Calculated properties

Task: estimate the r2SCAN result for Sn3PbSe4 (space group Cmmm, #65).
Answer: E_form -0.47 eV atom⁻¹

Q: What does PBEsol+U give for WAl6O12 (space group R-3, #148) (remark: doubtful)?
A: The direction-averaged hole mass mh (harmonic mean) is 0.985 mₑ.

Q: What does HISS give for manganese tungsten oxide (space group P-1, #2) (with the lattice vectors of CuWO4)?
A: The magnetization M is 0.83 μB per atom.

Q: What does GFN1-xTB (tight binding) give for wurtzite indium mononitride (space group P6_3mc, #186) ((10-10) in-plane biaxial strain of -1.5%)?
A: The mean atomic volume is 17.1 Å^3/atom.
When unstrained InN (P63mc) is measured, the volume is 15.39 Å³/atom (diffraction).

Task: estimate the HSE06+D3 result for iodine(III) chloride (space group P-1, #2) (at 2 gigapascals).
Answer: lattice constant a 5.286 Å, b-axis lattice constant 5.582 Å, lattice constant c 8.126 Å, crystallographic density Dx 3.502 g/cm³, avg. NN distance rNN 2.419 Å and smallest first-neighbour distance of iodine 2.329 Å
As measured, ICl3 (P-1) has a = 5.48 Å (X-ray diffraction, on the paper's own axes). As measured, ICl3 (P-1) at ambient pressure has a density of 3.1 g/cm³.

Q: What does WC give for L12 InNi3 (uniaxial strain ∥ [001]: +2.4%)?
A: The theoretical band gap is 0.00 eV.
In experiments on unstrained InNi3 (P63/mmc), the band gap is 0 eV (a metal, no gap).

Q: What does PBEsol give for Zn3Se2Te (space group P3m1, #156)?
A: The minimum optical phonon frequency ω_min at the Γ point (imaginary modes negative) is 37.93 cm-1, the mean phonon thermal conductivity κph at a temperature of 300 K is 11.59 W m-1 K-1, the κL perpendicular to c at 300 K is 12.08 W m-1 K-1, the c-axis lattice thermal conductivity at 300 K is 10.62 W m-1 K-1 and the orientation-averaged phonon thermal conductivity at 300 K for isotopically pure material is 12.08 W m-1 K-1.

Q: What does r2SCAN give for SnCuAu4 (space group Cmmm, #65)?
A: The crystallographic density Dx is 15.43 g/cm³, the avg. NN distance rNN is 2.827 Å, the lattice constant a is 4.233 Å, the b-axis lattice constant is 11.74 Å, the lattice constant c is 4.201 Å and the mean Sn-site bond distance (CN = 12) is 2.885 Å.

Task: estimate the r2SCAN+rVV10 result for L12 FePd3 (space group Pm-3m).
Answer: theoretical band gap 0.00 eV
When FePd3 (Pm-3m) is measured, the band gap is 0 eV (a metal, no gap).

Q: What does HISS+SOC give for YScGe (space group P4/nmm)?
A: The theoretical band gap is 0.00 eV.

Q: What does MACE-MPA-0 (machine-learned potential) give for ZnHg3MgTe5 (space group R3m, #160) (uniaxial strain ∥ [11-20]: +1.2%) (remark: without LO-TO splitting)?
A: The highest Γ-point phonon frequency is 245 cm-1.

Q: What does HISS give for Al5P3BiSb (space group R3m, #160) (strained +1.8% in shear between [1-100] and [0001]) (remark: doubtful)?
A: The theoretical band gap is 0.46 eV.

Q: What does PBEsol give for HgCdBeSe3 (space group P3m1, #156)?
A: The GH is 17.96 GPa, the Hill Young's modulus EH is 48.65 GPa, the C11 is 73.66 GPa, the C12 is 40.41 GPa and the C13 is 42.22 GPa.

Q: What does vdW-DF3-opt1 give for ordered Zn0.5Hg0.5Se (space group Cm, #8)?
A: The ΔH_mix relative to ZnSe (P63mc) and HgSe (P63mc) is 21.05 meV/atom.

Q: What does r2SCAN give for Al2Au2MgBa (space group P-3m1, #164) (remark: without LO-TO splitting)?
A: The highest Γ-point phonon frequency is 296 cm-1.

Task: estimate the HSE06 result for Sc4Te3 (space group R-3m, #166) (with the lattice vectors of Sc4Se3).
Answer: D(E) averaged from about 0.2 eV below to about 0.2 eV above EF 0.354 states/eV per atom

Q: What does PET-OMAD-S (machine-learned potential) give for orthorhombic plumbous chloride (at 4 gigapascals)?
A: The mean atomic volume is 23.1 Å^3/atom.
Measurements on PbCl2 (Pnma) at ambient pressure find a volume of 25.91 Å³/atom (diffraction).

Task: estimate the HLE17 result for RbYTe2 (space group R-3m).
Answer: theoretical band gap 1.95 eV

Q: What does rVV10 give for indium monophosphide (space group P4/nmm, #129) (remark: doubtful)?
A: The D(E) averaged from about 0.2 eV below to about 0.2 eV above EF is 0.358 states/eV per atom and the mean Fermi velocity ⟨vF⟩ is 3.481 10⁵ m/s.

Task: estimate the LDA result for CdLiRbS2 (space group I-4m2, #119).
Answer: mean atomic volume 22.2 Å^3/atom

Task: estimate the r2SCAN+SOC result for IrLiRb2Br6 (space group P-3m1, #164) ((11-20) in-plane biaxial strain of -2.4%).
Answer: mean atomic volume 29.5 Å^3/atom

Task: estimate the r2SCAN result for CoLa (space group R-3m, #166).
Answer: lattice constant a 4.001 Å, lattice constant c 22.21 Å, crystallographic density Dx 6.401 g/cm³ and avg. NN distance rNN 2.627 Å

Q: What does evGW0@r2SCAN give for CaClI (space group C2/m, #12) (+3% uniaxial deformation along [001], cell otherwise fixed)?
A: The theoretical smallest valence-to-conduction band gap at the same k-point is 6.887 eV.

Task: estimate the SevenNet-l3i5 (machine-learned potential) result for Al9Y2Sr (space group R-3m, #166) (remark: without LO-TO splitting).
Answer: highest Γ-point phonon frequency 326 cm-1

Q: What does HSE06 give for Ru2C (space group Pnnm, #58)?
A: The D(E) averaged from about 0.2 eV below to about 0.2 eV above EF is 0.563 states/eV per atom.

Task: estimate the PBEsol result for Ag2B2Se3S (space group P1, #1).
Answer: electron effective mass m* 0.54 mₑ

Q: What does TM give for antiperovskite Mg3NSb?
A: The mean atomic volume is 16.2 Å^3/atom.

Q: What does PBEsol give for lutetium hafnate (space group C2/m, #12)?
A: The direction-averaged hole mass mh (harmonic mean) is 1.651 mₑ, the GH is 26.85 GPa, the Hill Young's modulus EH is 74.76 GPa, the Poisson's ratio (Voigt–Reuss–Hill average) is 0.392 and the polycrystalline longitudinal elastic wave velocity vl is 4.354 km s⁻¹.

Task: estimate the vdW-DF3-opt1 result for SrMgAl3 (space group I-4m2).
Answer: mean atomic volume 23.0 Å^3/atom

Q: What does r2SCAN give for BaPt (space group R-3m) (remark: without LO-TO splitting)?
A: The highest Γ-point phonon frequency is 141 cm-1.

Q: What does r2SCAN give for Al3Ga2N3P2 (space group R3m, #160)?
A: The lattice constant a is 3.399 Å, the lattice constant c is 42.60 Å, the crystallographic density Dx is 3.791 g/cm³ and the avg. NN distance rNN is 2.002 Å.

Task: estimate the PET-OMat-S (machine-learned potential) result for aluminium monoxycarbide (space group P-4m2, #115).
Answer: bulk modulus 150 GPa